Calculated properties

formula	symmetry	measured	theory	remark	formation enthalpy [eV/atom]
In3AsSb2	I-4m2	-	GGA-PBEsol	-	-0.10
GeTiO3	R-3	-	rev-vdW-DF2	-	-2.47
SiGeN2O	Cc	-	PBE+D3(BJ)	doubtful: it includes the strain energy of another functional's geometry	-1.10
NiPtSi2	Pmc2_1	-	GGA-PBE	doubtful: it includes the strain energy of another functional's geometry	-0.56
SnGeO4	Cmmm	-	r²SCAN	doubtful: it includes the strain energy of another functional's geometry	-1.83
SnPbGe2Se4	Pm	-	LDA	-	-0.33
SnTiSe4	Imma	-	PET-OMAD-S (machine-learned potential)	-	-0.69
CsCl-type RuHf	-	formation enthalpy -183.6 kJ/mol, or -0.9514 eV/atom (calorimetry)	vdW-DF-cx	-	-0.78